DFT results

## Sr2Pb2O3S in Fmm2, +1.6% biaxial strain in the (001) plane, other dimensions held
PBEsol results
theoretical smallest direct gap: 0.476 eV

## RuNiGe₂ in Pmn2₁, #31
MACE-MPA-0 (machine-learned potential) results
energy of formation: -0.30 eV per atom

## MgZn₆O₇ in R3m, #160, (0001)-plane biaxial strain: +3%
PBEsol+D3(BJ) results
theoretical band gap: 0.90 eV

## NbAg in Pmma, #51
PBEsol results
energy of formation: 0.23 eV per atom

## In2GaAlSbAs3 in Pmm2, +2% uniaxial strain along [010]
PBEsol results
energy relative to the unstrained cell: 2.442 meV/atom
uniaxial stress, positive in tension: 1.528 GPa

## ThCr₂B₆ in Immm, #71, uniaxial [001] strain of -3%, laterally clamped
SevenNet-l3i5 (machine-learned potential) results
energy relative to the unstrained cell: 13.06 meV/atom
uniaxial stress, positive in tension: -15.09 GPa

## Au₃Bi in Fm3̄m, #225
r2SCAN results
remark: doubtful
density of states within about 0.2 eV of the Fermi level: 0.408 states/eV per atom

## V4Co4N in Imm2
PBEsol results
lattice constant a: 5.693 Å
lattice constant b: 6.304 Å
lattice constant c: 5.394 Å
density: 7.780 g/cm³
mean distance to the nearest neighbour: 2.009 Å
shortest distance from N to its first shell of neighbours: 1.839 Å

## MgCdZn2S4 in P3m1, -2% uniaxial strain along [0001]
PET-OMAD-S (machine-learned potential) results
energy relative to the unstrained cell: 2.351 meV/atom
uniaxial stress, positive in tension: -1.750 GPa

## ordered GaTe₀.₅Se₀.₅ in P3̄m1, #164, uniaxial strain ε = -1.5% along [11̄00]
PBE+D3(BJ) results
theoretical smallest direct gap: 0.504 eV
observed: GaTe0.5Se0.5 (alloy, monoclinic, C2/m): band gap 1.8 eV (nanostructure, photoluminescence)

## CoAg₂Al in P3m1, #156, under an applied pressure of 10 GPa
SevenNet-l3i5 (machine-learned potential) results
volume: 14.6 Å³ per atom

## ThSi in P6₃/mmc, #194, uniaxial strain ε = -1.5% along [0001]
PET-OMat-S (machine-learned potential) results
remark: without LO-TO splitting
top optical phonon: 248 cm⁻¹

## eulytite (Bi₄Si₃O₁₂), uniaxial [001] strain of +1.6%, laterally clamped
PET-MAD-S 1.6 (machine-learned potential) results
energy relative to the unstrained cell: 1.486 meV/atom
uniaxial stress, positive in tension: 2.024 GPa

## K₃Re₂OBr₁₀ in I4/mmm, #139
PBEsol results
energy of formation: -1.08 eV per atom

## Sr2BiTaO6 in Pmm2
LDA results
remark: doubtful
hole mass (harmonic mean over directions): 1.147 m_e

## TaCrC₂ in R3̄m, #166
PBE results
net moment: 0.43 μB per atom